La<sub>2</sub>PtPd<sub>3</sub>Al<sub>4</sub> (space group P-4m2), Ni<sub>Al</sub> defect (site 2 of 3), 1-in-16 replacement
functional: r2SCAN+rVV10
substitution energy E<sub>sub</sub>: 1.4 eV

RbSbS<sub>2</sub> (space group P-1), Cl<sub>S</sub> defect (site 1 of 4), 1-in-16 replacement
functional: r2SCAN50
calculated maximum gap around the Fermi energy: 3.847 eV
calculated occupied-unoccupied gap: 3.847 eV
total spin moment per cell: 1 Bohr magnetons
highest spin magnetic moment among all atomic sites: 0.289 Bohr magnetons

CoSi<sub>4</sub> (space group P3<sub>1</sub>21)
functional: hybrid DFT (HSE06)
D(E) averaged from about 0.4 eV below to about 0.4 eV above E<sub>F</sub>: 0.177 states/eV per atom

Ti<sub>6</sub>GaN, (11-20) slab, ≈12-Å-thick layer with the outermost Ti substituted by Sn, indices in the ordered crystal's lattice basis
functional: DFT (PBEsol)
avg. NN distance r<sub>NN</sub>: 2.151 Å
vertical distance between the top and bottom atoms: 11.14 Å
nearest-neighbour distance from a substitution site to the rest of the slab: 2.592 Å

Bi2Se3O10 (space group C2/c), As substituting for O (site 4 of 5), 1 in 20
functional: hybrid DFT (HSE06)
substitution energy E<sub>sub</sub>: 3.9 eV

Na2LiCoH6 (space group P-3m1)
functional: hybrid DFT (HSE06)
calculated maximum gap around the Fermi energy: 4.243 eV
calculated occupied-unoccupied gap: 4.243 eV

V4C3 (space group R-3m), (10-11) surface, 7.5 Å film
functional: r2SCAN+D3(BJ)-ATM
surface formation energy: 3.9 J m⁻²

Y<sub>2</sub>TaPt<sub>4</sub>Ge<sub>3</sub> (space group C222), Au<sub>Pt</sub> defect (site 3 of 3), 1-in-12 replacement
functional: DFT (r2SCAN)
D(E) averaged from about 0.4 eV below to about 0.4 eV above E<sub>F</sub>: 0.501 states/eV per atom

Al2PAs (space group P-6m2), (11-20) surface, 7.3 Å film
functional: PBEsol+D3(BJ)
electron work function: 5.5 eV

TaCo2 (space group Fd-3m)
functional: DFT (r2SCAN)
total magnetic moment per atom: 1.0 μB per atom

LiN<sub>3</sub> (lithium azide) (space group R-3m), O<sub>N</sub> defect (1-fold site), 1-in-24 replacement
functional: DFT (r2SCAN)
remark: doubtful: the cell's symmetry or starting geometry may have kept it from a lower structure
substitution energy E<sub>sub</sub>: 1.0 eV

In<sub>5</sub>Al<sub>3</sub>Sb<sub>8</sub> (space group Cm), neutral Va<sub>In</sub> defect (site 4 of 5), 48-atom host supercell
functional: hybrid DFT (HSE06)
remark: doubtful
total spin moment per cell: 1 Bohr magnetons

Hf<sub>2</sub>Nb<sub>3</sub>C<sub>2</sub>N<sub>3</sub>(100) (space group C2/m), 18.4 Å slab
functional: optB88-vdW
electron work function: 4.8 eV

SrRhGe<sub>2</sub>Si (space group I4mm), neutral Va<sub>Si</sub> defect, 45-atom host supercell
functional: r2SCAN+SOC
D(E) averaged from about 0.4 eV below to about 0.4 eV above E<sub>F</sub>: 0.364 states/eV per atom

Ti<sub>2</sub>SnPtS<sub>8</sub> (space group P3m1), neutral Va<sub>Ti</sub> defect (site 2 of 2), 36-atom host supercell
functional: r2SCAN+rVV10
mean outward displacement of first-shell atoms from the defect site: -0.196 Å
maximum host-atom displacement Δr<sub>max</sub>: 0.686 Å

Y<sub>2</sub>Se<sub>3</sub>S (space group P1)
functional: hybrid DFT (HSE06)
Debye temperature (elastic): 265.6 K

Sc2S2Se (space group Immm)
functional: DFT (PBEsol)
K<sub>0</sub>: 59 GPa

VPd<sub>2</sub>, (100) slab, thickness of about 12 Å, with substitution of the outermost Pd by Pt
functional: vdW-DF2
electron work function: 5.2 eV

In<sub>3</sub>GaSe<sub>2</sub>S<sub>2</sub> (space group Cm), neutral Va<sub>In</sub> defect (next to 1 In, 2 S and 1 Se), 24-atom cell, μ<sub>i</sub> = μ<sub>i</sub>(pure element)
functional: optB86b-vdW
remark: doubtful: it includes the strain energy of another functional's geometry
E<sub>form</sub>: 3.2 eV

LaNiO3 (space group R-3c)
functional: PBEsol+DMFT
largest lasting magnetic moment of any d shell in the paramagnetic regime: 0.584 Bohr magnetons
max. instantaneous d moment: 1.357 Bohr magnetons

Sc8SnSiGe2S4 (space group C2/m)
functional: DFT (r2SCAN)
D(E) averaged from about 0.4 eV below to about 0.4 eV above E<sub>F</sub>: 0.305 states/eV per atom

Ta<sub>2</sub>MoPt (space group P4/mmm)
functional: HSEsol
calculated energy gap: 0.0 eV

VIrCo (space group P6<sub>3</sub>/mmc), Ru<sub>Co</sub> defect, 1-in-12 replacement
functional: vdW-DF3-opt1
D(E) averaged from about 0.4 eV below to about 0.4 eV above E<sub>F</sub>: 0.779 states/eV per atom

La2S3 (space group R-3c)
functional: DFT (LDA)
volume: 28 Å^3/atom
expt.: La2S3 (Pnma): volume = 25.78 Å³/atom (diffraction)

MgZn2Se2Te (space group Imm2), (100) surface, 6.2 Å film
functional: hybrid DFT (HSE06)
avg. NN distance r<sub>NN</sub>: 2.473 Å
slab thickness d between the centres of the outermost atoms: 4.769 Å
shortest interatomic contact: 2.401 Å

Ba2VO4 (space group P21/c), P substituting for O (site 3 of 4), 1 in 16
functional: B3PW91
remark: doubtful
calculated maximum gap around the Fermi energy: 2.248 eV

TiTa<sub>2</sub>Ge<sub>6</sub> (space group C222)
functional: DFT (PBEsol)
volume: 16 Å^3/atom

Sc<sub>4</sub>RuZnGa<sub>2</sub> (space group R-3m)
functional: DFT (PBEsol)
volume: 17 Å^3/atom

bcc chromium metal, Cu<sub>Cr</sub> defect, 1-in-32 replacement
functional: DFT (r2SCAN)
lattice parameter along the a axis: 2.831 Å
avg. dopant–NN distance (8 neighbors): 2.496 Å
relative change in volume per atom: 0.155 %

Sc<sub>2</sub>Ni<sub>3</sub>Zn(10-10) (space group P6<sub>3</sub>/mmc), 12.9 Å slab
functional: DFT (r2SCAN)
electron work function: 3.5 eV

Cd3STe2 (space group P3m1), neutral Cd vacancy (site 4 of 6), 48-atom cell
functional: DFT (r2SCAN)
calculated occupied-unoccupied gap: 0.000 eV

SrCaF<sub>2</sub>(11-20) (space group R-3m), 12.3 Å slab
functional: SOGGA
D(E) averaged from about 0.2 eV below to about 0.2 eV above E<sub>F</sub>: 0.306 states/eV per atom